Calculated properties

Crystal; Space group; Functional; Remark; Result; expt.
Mn2Sc Laves phase; -; PBE0; -; net magnetization 0.00 μ_B/atom; -
A15 GaV3; Pm-3n; OFR2; -; net magnetization 0.27 μ_B/atom; -
Pd3P2S8; P-3m1; PBEsol; -; computed E_g 1.52 eV; band gap 2.12 eV
AgAuTe4; P2/c; revTPSS; the same as without the splitting, since it is a metal in revTPSS; highest Γ-point phonon frequency including LO-TO splitting 170 1/cm; -
ZrSiS; P4/nmm; BLYP; -; bulk modulus 105 GPa; bulk modulus 141 GPa (tetragonal PbFCl-type, high-pressure synchrotron XRD)
AlNaGe; P4/nmm; rev-vdW-DF2; -; "longitudinal elastic wave velocity 4.58 km s⁻¹; transverse elastic wave velocity 2.62 km s⁻¹; Debye temperature (Θ_D) 312 K"; -
GdCd4O10B3; Cm; LAK; -; "lattice parameter along the a axis 8.022 Å; cell parameter along the b axis 15.915 Å; c lattice constant 3.557 Å; β angle 100.41 °"; -
Au2LaGe2; I4/mmm; r²SCAN; -; "lattice parameter along the a axis 4.476 Å; c lattice constant 10.470 Å"; a = 4.422, c = 10.45 Å (ThCr2Si2-type tetragonal, 300 K, powder XRD)